{"formula": "CoTiF6", "sg": "R-3, no. 148", "xc": "hybrid DFT (HSE06)", "largest magnitude of the magnetisation integrated over one Co-centred atomic sphere [Bohr magnetons]": 2.67}
{"formula": "Ce2Ni3OsSi4", "sg": "P-4m2, no. 115", "xc": "hybrid DFT (HSE06)", "largest magnitude of the magnetisation integrated over one Ce-centred atomic sphere [Bohr magnetons]": 0.94}
{"formula": "LaTi4S8", "sg": "R-3m, no. 166", "xc": "hybrid DFT (HSE06)", "largest magnitude of the magnetisation integrated over one Ti-centred atomic sphere [Bohr magnetons]": 0.62}
{"formula": "NaLiWCl6", "sg": "P-31c, no. 163", "xc": "hybrid DFT (HSE06)", "largest magnitude of the magnetisation integrated over one W-centred atomic sphere [Bohr magnetons]": 1.24}
{"formula": "Ca2La3Si3O13", "sg": "P63/m", "xc": "hybrid DFT (HSE06)", "largest magnitude of the magnetisation integrated over one O-centred atomic sphere [Bohr magnetons]": 0.87}
{"formula": "Cr2O5", "sg": "Pmmn, no. 59", "xc": "hybrid DFT (HSE06)", "largest magnitude of the magnetisation integrated over one Cr-centred atomic sphere [Bohr magnetons]": 0.78, "largest magnitude of the magnetisation integrated over one O-centred atomic sphere [Bohr magnetons]": 0.15}
{"formula": "CaNiGe2O6", "sg": "P21/c, no. 14", "xc": "hybrid DFT (HSE06)", "largest magnitude of the magnetisation integrated over one Ni-centred atomic sphere [Bohr magnetons]": 1.71, "expt.": "CaNiGe2O6 (C2/c): ordered moment = 2.09 μB (for Ni, 1.4 K, neutron powder diffraction)"}
{"formula": "RbNa2TiF6", "sg": "Pnnm", "xc": "hybrid DFT (HSE06)", "largest magnitude of the magnetisation integrated over one Ti-centred atomic sphere [Bohr magnetons]": 0.73}
{"formula": "NiIr2F8", "sg": "C2/m, no. 12", "xc": "hybrid DFT (HSE06)", "largest magnitude of the magnetisation integrated over one Ni-centred atomic sphere [Bohr magnetons]": 1.77, "largest magnitude of the magnetisation integrated over one Ir-centred atomic sphere [Bohr magnetons]": 0.60}
{"formula": "Ca3EuMn2O8", "sg": "P4mm, no. 99", "xc": "hybrid DFT (HSE06)", "largest magnitude of the magnetisation integrated over one Eu-centred atomic sphere [Bohr magnetons]": 6.12, "largest magnitude of the magnetisation integrated over one Mn-centred atomic sphere [Bohr magnetons]": 2.95}
{"formula": "Ruddlesden-Popper Sr3Cr2O7", "xc": "hybrid DFT (HSE06)", "largest magnitude of the magnetisation integrated over one Cr-centred atomic sphere [Bohr magnetons]": 1.66}
{"formula": "VCl4", "sg": "P-1, no. 2", "xc": "hybrid DFT (HSE06)", "largest magnitude of the magnetisation integrated over one V-centred atomic sphere [Bohr magnetons]": 0.88}